InWO₄F in C2/m by N12-SX -> theoretical widest gap near the Fermi level 6.356 eV, theoretical gap between filled and empty levels 6.356 eV
Y₂GaTe (yttrium gallium telluride) in R3̄m, (101̄0) surface plane, t_film = 9.3 Å by PBEsol -> density of states within about 0.2 eV of the Fermi level 0.813 states/eV per atom
ScLiHfSe₄ (scandium lithium hafnium selenide) in Imma by LAK (remark: doubtful: it includes the strain energy of another functional's geometry) -> formation energy -1.64 eV per atom
Y₄SeS₂ in R3̄m, Br-on-S substitution, substitution level 1/8 by PBEsol -> density of states within about 0.4 eV of the Fermi level 0.597 states/eV per atom
BaCaZnSb₂ (barium calcium zinc antimonide) in Cmc2₁, Bi-on-Sb substitution (8-fold site), substitution level 1/12 by LDA -> theoretical gap between filled and empty levels 0.095 eV
ordered Sn₀.₁₂₅Ge₀.₁₂₅Si₀.₇₅ in Pmm2, In-on-Ge substitution, substitution level 1/4 by HSE06 (remark: doubtful) -> substitution energy 1.24 eV
Ir₄P₃N₅ in P1 by HSE06 -> formation energy -0.06 eV per atom
Bi₂OS₂ in P4/nmm by MACE-MPA-0+D3(BJ) (machine-learned potential) -> volume 21.5 Å³ per atom
Y3ScC2Se2 in P3m1, (11-20) surface, 7.3 Å film by PBEsol -> surface energy 1.34 J/m²
B2 CoAl in Pm-3m, Hf substituting for Al, 12.5% Hf by HSE06 (remark: doubtful) -> net spin moment of the cell 4.36 μB
GdRhSi (gadolinium rhodium silicide) in Pnma, (110) surface plane, t_film = 7.3 Å by SevenNet-l3i5 (machine-learned potential) -> surface energy 1.38 J/m²
chalcopyrite MgSiP2 in I-42d by M06-2X -> theoretical widest gap near the Fermi level 3.939 eV, theoretical gap between filled and empty levels 3.939 eV [lab value: band gap = 2.34 eV (chalcopyrite, UV-vis-NIR transmittance)]
Zr-Zn-Al compound Zr₄Zn₃Al in P4/mmm, (110) surface plane, t_film = 4.3 Å by HSE06 -> work function 3.54 eV
titanite-type CaGe₂O₅ in C2/c by LDA -> theoretical widest gap near the Fermi level 2.736 eV, theoretical gap between filled and empty levels 2.736 eV
MoCrAsP3 in Cm by HSEsol -> density of states within about 0.4 eV of the Fermi level 0.148 states/eV per atom, energy of mixing from MoCrAs4 and MoCrP4 in the Cm structure 39.58 meV/atom
Ba-Mg-Ga compound Ba₂Mg₂Ga in C2/c, neutral Ga interstitial, 40-atom cell, chemical potentials of the pure elements by r2SCAN -> formation energy 0.20 eV
TiTa₄NbC₆ (titanium tantalum niobium carbide) in Pmm2 by r2SCAN -> lattice constant a 3.143 Å, lattice constant b 4.450 Å, lattice constant c 9.423 Å
CrNiGe (chromium nickel germanide) in Cmcm, neutral Ni vacancy, 24-atom supercell by PBEsol -> mean outward shift of the defect site's first shell of neighbours -0.032 Å, largest shift of a host atom 0.163 Å
Ti-W-In compound Ti₄WIn₃ in P4/mmm, neutral W vacancy, 32-atom supercell by r2SCAN -> density of states within about 0.4 eV of the Fermi level 0.769 states/eV per atom
InAl4PAs4 in R3m by r2SCAN+rVV10 -> theoretical widest gap near the Fermi level 1.133 eV, theoretical gap between filled and empty levels 1.133 eV
CuO₂ (copper oxide) in R3̄m, sheet, 1 monolayer by r2SCAN+D4 -> density of states within about 0.2 eV of the Fermi level 1.540 states/eV per atom
TaRhP (tantalum rhodium phosphide) in Pnma by vdW-DF2 -> density of states within about 0.4 eV of the Fermi level 0.579 states/eV per atom
Y-Ni-Al compound YNiAl₄ in P2₁/m by r2SCAN -> density of states within about 0.4 eV of the Fermi level 0.292 states/eV per atom
IrB (iridium boride) in Pnma, (010) surface plane, t_film = 7.7 Å by HSE06 (remark: doubtful: it includes the strain energy of another functional's geometry) -> surface energy 2.38 J/m²
Sn₅GeSe₆ in C2/m, neutral Sn antisite on the Se site (site 2 of 2), 36-atom cell, chemical potentials of the pure elements by PET-OMat-S (machine-learned potential) -> formation energy 1.53 eV
CsLiCdO₂ (cesium lithium cadmium oxide) in P1̄, (010) surface plane, t_film = 16.9 Å by PBEsol -> theoretical smallest direct gap 1.426 eV
Y-Sc-Al compound YSc₂Al in P4mm, Sn-on-Al substitution, substitution level 1/8 by r2SCAN -> density of states within about 0.4 eV of the Fermi level 1.123 states/eV per atom
Hf₂Zr₅NbN₈ (hafnium zirconium niobium nitride) in P2/m, neutral N vacancy (next to 2 Hf and 4 Zr), 32-atom cell, chemical potentials of the pure elements by HSE06 (remark: doubtful: it includes the strain energy of another functional's geometry) -> formation energy 3.35 eV
Sr-Au-Zn compound SrAuZn in Pnma by r2SCAN+D3(BJ) -> density of states within about 0.4 eV of the Fermi level 0.550 states/eV per atom
Hf₃AlN (hafnium aluminum nitride) in Cmcm, Se-on-N substitution, substitution level 1/6 by r2SCAN+SOC (remark: doubtful: it includes the strain energy of another functional's geometry) -> substitution energy 3.18 eV
PbSnS₂ (lead tin sulfide) in C2/m, (010) surface plane, t_film = 12.3 Å by r2SCAN (remark: doubtful: the cells may differ in a second way, such as a distortion that only some of them made, so their differences needn't come from the stated change) -> electron affinity 3.36 eV
CsRbOsO4 in I-4 by PBEsol -> bulk modulus 15 GPa